crystal, space group, experiment, theory, lattice constant a [angstrom], unit-cell parameter c [angstrom], mass density [g/cm3], average distance from each atom to its closest neighbor [angstrom]
Sr₂H₃NO₆, P6̄2m, "a = 6.604, c = 3.558 Å (single crystal, single-crystal X-ray diffraction)", DFT (r2SCAN), 6.597, 3.555, 3.572, 1.336